Simulation summary

| Crystal | Space group | Case | Functional | Remark | V/N [Å³ per atom] | measured |
|---|---|---|---|---|---|---|
| chalcopyrite-type BeSiP2 | - | - | DFT-PBEsol | - | 16 | - |
| orthorhombic Cu2HgSnS2Te2 | No. 42 | - | MACE-MPA-0 (machine-learned potential) | - | 26 | - |
| WMo2 | P4/nmm | - | PET-MAD-S 1.6 (machine-learned potential) | - | 16 | - |
| monoclinic NaAsSe3 | No. 12 | - | PET-OMat-S (machine-learned potential) | doubtful: it relaxed to a cell whose proportions differ from the given one's by over 8% | 29 | - |
| rhombohedral CaCdSe2 | No. 166 | - | SevenNet-l3i5 (machine-learned potential) | - | 25 | - |
| InGaTe | P3m1 | -2% uniaxial strain along [0001] | hybrid DFT (HSE06) | - | 28 | - |
| trigonal Ga5AlP6 | No. 156 | - | DFT (r2SCAN) | - | 20 | - |
| tetragonal Cd4HgS4Te | No. 119 | - | PET-MAD-S 1.6 (machine-learned potential) | - | 27 | - |
| trigonal In4NPAs2 | No. 156 | - | SevenNet-0 (machine-learned potential) | - | 25 | - |
| triclinic Nb2MoO8 | No. 1 | +1.6% biaxial strain in the (001) plane | DFT (r2SCAN) | - | 14 | - |
| orthorhombic Hf3SeS2 | No. 63 | - | PET-MAD-S 1.6 (machine-learned potential) | - | 18 | - |
| Ir5Pt | P4/mmm | - | r2SCAN+rVV10 | - | 14 | - |
| hexagonal ditungsten nitride | No. 194 | - | revTPSS | - | 12 | - |
| trigonal CaYCo2Ge2 | No. 164 | - | hybrid DFT (HSE06) | - | 19 | - |
| Al4Sn2TeS | I-4 | - | DFT (r2SCAN) | - | 27 | - |
| FePt2Mn | C2/m | - | hybrid DFT (HSE06) | doubtful: the cell isn't fully relaxed | 15 | - |
| CaSn2 | P-3m1 | - | DFT-PBEsol | - | 29 | - |
| monoclinic PbGeSTe | No. 8 | - | vdW-DF3-opt2 | - | 27 | - |
| orthorhombic TaNb2Cr2Mo | No. 65 | - | DFT (r2SCAN) | - | 15 | - |
| rhombohedral zirconium dioxide | No. 166 | - | r2SCAN+D3(BJ) | - | 13 | ZrO2 (P21/c): volume 11.88 Å³/atom (diffraction) |
| hexagonal barium nickelate | No. 186 | -1% biaxial strain in the (0001) plane | PET-OMat-S (machine-learned potential) | - | 13 | unstrained BaNiO3 (P63mc): volume 13.20 Å³/atom (diffraction) |
| GaBNP | P3m1 | at 4 GPa | SevenNet-0 (machine-learned potential) | - | 12 | - |
| cubic Al4N3P | No. 215 | at 4 GPa | PET-OMat-S (machine-learned potential) | - | 13 | - |
| monoclinic Zn2SnGeN4 | No. 7 | - | hybrid DFT (HSE06) | - | 12 | - |